First-principles data

KHgIn₃ (I4mm, #107) by DFT-r2SCAN => V/N 29.2 Å^3/atom
TlGeVI₆ (P312, #149) by r2SCAN+U+rVV10 => V/N 38.2 Å^3/atom
C₆H₅NO₇PbS (P-1, #2) by r2SCAN+rVV10 => V/N 10.8 Å^3/atom; vs measured: volume 11.38 Å³/atom (295 K, diffraction)
NbRu₂P₁₂ (C2/c, #15) by DFT-r2SCAN => V/N 15.6 Å^3/atom
HfZr₂Pt₂ (P4/mbm, #127) by DFT-r2SCAN => V/N 19.7 Å^3/atom
SrTaGe3 (P63/mmc) by DFT-r2SCAN => V/N 21.1 Å^3/atom
ScCu6Ga6 (Immm) by DFT-r2SCAN => V/N 13.9 Å^3/atom
Ba₄Bi₃ZnO₁₂ (Im-3m, #229) by DFT-r2SCAN => V/N 15.3 Å^3/atom
CsRb₂Br₃ (Immm, #71) by r2SCAN+rVV10 => V/N 42.5 Å^3/atom
La₂MnFeO₆ (C2/m, #12) by r2SCAN+U => V/N 12.2 Å^3/atom
TlFeO₃ (Pnma, #62) by r2SCAN+U => V/N 11.4 Å^3/atom; vs measured: volume 11.28 Å³/atom (diffraction)
TlCuZrTe₂Se (Cmcm, #63) by r2SCAN+rVV10 => V/N 26.1 Å^3/atom
Sc2MnInC (P4/mmm) by DFT-r2SCAN => V/N 16.9 Å^3/atom
SrFeF₄ (I4/mcm, #140) by r2SCAN+U => V/N 14.7 Å^3/atom
Sr₃In₃Sn₈ (Immm, #71) by DFT-r2SCAN => V/N 30.2 Å^3/atom
Sc4Cu2AuGa (R-3m) by DFT-r2SCAN => V/N 18.1 Å^3/atom
ZnGa₃Al₄ (Pmna, #53) by DFT-r2SCAN => V/N 16.2 Å^3/atom
V₂RuIr (Immm, #71) by DFT-r2SCAN => V/N 13.6 Å^3/atom
Y6CO2N3 (C2/m) by DFT-r2SCAN => V/N 14.7 Å^3/atom
FePd₅Au₆ (Immm, #71) by DFT-r2SCAN => V/N 16.0 Å^3/atom
CrNi6Pt2 (C2/m) by DFT-r2SCAN => V/N 12.0 Å^3/atom
Sr₂N₂Br (C2/c, #15) by DFT-r2SCAN => V/N 21.3 Å^3/atom
RhPt₂Al₂ (Cmmm, #65) by DFT-r2SCAN => V/N 14.4 Å^3/atom
Ag₅AuF₂ (I4/mmm, #139) by DFT-r2SCAN => V/N 15.2 Å^3/atom
Mg₅Ga₃ (Fmmm, #69) by DFT-r2SCAN => V/N 19.3 Å^3/atom
Sr₃Mg₂Ga₄ (C2/m, #12) by DFT-r2SCAN => V/N 27.1 Å^3/atom
Pd5Pt2Au5 (C2/m) by DFT-r2SCAN => V/N 16.0 Å^3/atom
Zr₄CuGa₃ (Pmm2, #25) by DFT-r2SCAN => V/N 18.9 Å^3/atom
Sc₆Cu₂O (P2₁/c, #14) by DFT-r2SCAN => V/N 18.2 Å^3/atom
Cs₃Sm₂AcTe₆ (C2/m, #12) by r2SCAN+rVV10 => V/N 41.9 Å^3/atom
La₃Fe₂B₂N₃ (I4/mmm, #139) by DFT-r2SCAN => V/N 14.4 Å^3/atom
Li₂VHO₂ (P-3m1, #164) by DFT-r2SCAN => V/N 8.6 Å^3/atom